First-principles data

Ca5Pt3 intermetallic (I4/mcm), (411) surface / r²SCAN / E_surf: 0.72 J/m²
Pb2HfO6 (lead hafnium oxide) (Pbcn), (311) surface / r²SCAN / E_surf: 1.14 J/m²
Lu15MgTi7SbO40 (P1) / r²SCANh / D_calc: 7.03 g/cm³ / formation energy with respect to competing phases: 84 meV atom⁻¹
InSn2(PO4)2F5 (P21/c) / r²SCAN / B0: 59 GPa
Li1 Mn1 O4 P1 (Imma) / r²SCAN+U / maximum local moment m_max: 4.22 μB / volume magnetization μ0M: 0.00 T / E(lowest non-FM order) − E(FM): -40 meV per magnetic atom [measured: Li1 Mn1 O4 P1 (olivine, Pnma): ordered moment = 5.2 μB (for Mn, neutron diffraction)]
Ge1 Mg3 Nd6 Se14 (P3), (20-21) surface / r²SCAN / E_surf: 0.60 J/m²
Ir2HfIn intermetallic (Fm-3m) / PBEsol / net magnetization: 0.00 μB/atom
Au5Bi2Sb4 (gold bismuth antimonide) (P-3m1), (01-11) surface / LDA / E_surf: 0.62 J/m²
PbMg2SnO6 (R3), (0001) surface / r²SCAN / E_surf: 1.10 J/m²
KLiFe2Si4O12 (C2/m), (001) surface / r²SCAN+U / E_surf: 0.23 J/m²
PbS (lead sulfide) (C2/m) / a learned potential, on slabs that it relaxed and DFT didn't / area-weighted surface energy of the Wulff shape (MLIP-relaxed slabs, no DFT relaxation): 0.21 J/m² / area fraction of the dominant facet family in the Wulff shape (MLIP-relaxed slabs, no DFT relaxation): 44 % / flatness of the Wulff construction from slabs optimized with a machine-learned interatomic potential and not with DFT: 2.27 / elongation of the equilibrium crystal shape from slabs relaxed with a machine-learned potential rather than DFT: 1.16 / equilibrium morphology sphericity (slabs optimised by ML potential, not by DFT): 0.77
Ti2Bi intermetallic (I4/mmm), treated as non-magnetic / r²SCAN+rVV10 / D_calc: 8.39 g/cm³ / atomisation energy per atom: 4.34 eV per atom / electronic density of states at the Fermi level N(EF): 1.03 per eV per atom
monoclinic As2O3 / r²SCAN / G: 10 GPa / E: 25 GPa [measured: As2O3 (amorphous): shear modulus = 4.5 GPa, Young's modulus = 11.9 GPa]
Mg2RhTiTaO8 (C2), (31-1) surface / r²SCAN / E_surf: 1.13 J/m²
C2 N1 Ta1 Tc1 W1 (Pmm2) / r²SCAN / volume: 10.3 Å3/atom
O3 Pb1 Po1 (P21/c) / r²SCAN / ΔHf: -1.11 eV per atom
PdTiF6 (R-3) / r²SCAN / net magnetization: 0.00 μB/atom
O4 Pb1 Te1 (C2/c) / r²SCAN+rVV10 / ΔHf: -1.27 eV per atom
Si1 Ta2 Te6 W1 (Pnma) / r²SCAN+rVV10 / B0: 41 GPa
Nb1 O5 Sb1 (Cc) / r²SCAN / EST (electron): 0.10 eV / self-trapped electron level depth: 1.14 eV
YAlBr6 (yttrium aluminum bromide) (P-1) / an estimate of Ce³⁺'s light (r²SCAN+U ΔSCF and a learned potential's force constants, scaled to measurement) / estimated Ce³⁺ 5d–4f photoluminescence (PL) energy: 3.33 eV
Ge4 Hg1 I16 Zn3 (Pm) / r²SCAN / volume: 40.8 Å3/atom
AgBiS2 (silver bismuth sulfide) (C2/c), (-113) surface / the study of adsorption in HSE06+D4 (starting from r²SCAN+rVV10's structures) / adsorption energy of oxygen from HSE06 with the D4 dispersion correction: 1.87 eV / adsorption energy of sulfur from HSE06 with the D4 dispersion correction: 0.54 eV / HSE06-D4 adsorption energy of O relative to that of S: 1.32 eV
Nb8C4Cl7 (P3m1) / r²SCAN+rVV10 / volume: 17.3 Å3/atom